Compound  Space group  Method  V/N [Å3/atom]  expt.
cubic Cs2Se  Fm-3m, cubic  DFT-HSE06  50  -
orthorhombic CaFe2N3  Cmc2_1, orthorhombic  DFT-r2SCAN  12  -
hexagonal LiCaNi3Ga  P6_3mc, hexagonal  DFT-PBE  15  -
cubic TiV3  Fm-3m, cubic  DFT-PBE  14  -
tetragonal LiNi2FeO4  P4_122, tetragonal  r2SCAN+U  9  -
orthorhombic TaNbOs  Cmmm, orthorhombic  DFT-r2SCAN  16  -
hexagonal KCuAs  P6_3/mmc, hexagonal  DFT-r2SCAN  25  -
tetragonal LaRhP  I-4m2, tetragonal  DFT-PBE  21  -
monoclinic ZnSiTe3  C2/m, monoclinic  r2SCAN+rVV10  33  -
WHI2  Imm2  r2SCAN+U+rVV10  31  -
tetragonal Cu2CoMnS4  I-42m, tetragonal  DFT-r2SCAN  18  -
tetragonal BaP2O6  I-42d, tetragonal  DFT-r2SCAN  14  BaP2O6 (P212121): volume 14.08 Å³/atom (diffraction)